MgZn2CdS2Se2 (space group Pm) / PBEsol+U / atomic volume 22.7 Å³/atom
CaIrZn (space group Imma) / DFT (PBEsol) / atomic volume 17.5 Å³/atom
Sn4SiGe3 (space group Cm) / DFT (PBEsol) / atomic volume 28.1 Å³/atom
Mg2RuAl (space group P6_3/mmc) / MACE-MPA-0 (machine-learned potential) / atomic volume 18.0 Å³/atom
PtS (space group P42/mmc), -1% uniaxial strain along [100] / DFT (PBEsol) / atomic volume 18.2 Å³/atom; vs experiment: unstrained PtS (P42/mmc): volume = 18.36 Å³/atom (diffraction)
Zr3TaN4 (space group Pmm2) / DFT (r2SCAN) / atomic volume 11.6 Å³/atom
Ag4InGaO8 (space group I-4) / hybrid DFT (HSE06) / atomic volume 11.9 Å³/atom
Ti4Ga3Hg (space group I4/mmm) / MACE-MPA-0 (machine-learned potential) / atomic volume 16.5 Å³/atom
anatase-type ZrO2 / DFT (r2SCAN) / atomic volume 14.4 Å³/atom; vs experiment: ZrO2 (P21/c): volume = 11.74 Å³/atom (diffraction)
GaInAsBi (space group P3m1) / DFT (r2SCAN) / atomic volume 30.2 Å³/atom
KIn2Cu3P2 (space group R-3m) / PET-OMAD-S (machine-learned potential) / atomic volume 19.3 Å³/atom
InVO4-V, (001) biaxial strain, ε = +3% / BEEF-vdW / atomic volume 12.0 Å³/atom; vs experiment: unstrained InVO4 (Cmcm): volume = 13.53 Å³/atom (diffraction)
BaCu2Al (space group R-3m) / PET-MAD-S 1.6 (machine-learned potential) / atomic volume 23.1 Å³/atom
Sn2Bi2Te5 (space group Cm) / DFT (PBEsol) / atomic volume 33.6 Å³/atom
TiCu3 (space group Pm-3m) / SevenNet-0 (machine-learned potential) / atomic volume 12.6 Å³/atom
D019 TiAl3 / BEEF-vdW / atomic volume 15.8 Å³/atom
GeSi10C (space group P3m1), (0001) biaxial strain, ε = -1% / AM05 / atomic volume 18.3 Å³/atom
TiNiCuAl (space group F-43m), under 4 GPa pressure / PET-OMAD-S (machine-learned potential) / atomic volume 12.4 Å³/atom
LaPtIn3 (space group I4mm) / optB88-vdW / atomic volume 25.6 Å³/atom
LaYV2O8 (space group I-4m2), at 12 GPa / M06-SX / atomic volume 13.2 Å³/atom
InSe (space group Cm) / r2SCAN+D3(BJ) / atomic volume 29.5 Å³/atom
ZnAu (space group R-3m), 1/1 superlattice / DFT (PBEsol) / atomic volume 15.6 Å³/atom; vs experiment: ZnAu (Pm-3m): volume = 16.23 Å³/atom (diffraction)
Al2ZrO5 (space group Cmcm), (001) biaxial strain, ε = -0.5% / OFR2 / atomic volume 11.1 Å³/atom
ScZr2MgN (space group P4/mmm) / HISS / atomic volume 18.1 Å³/atom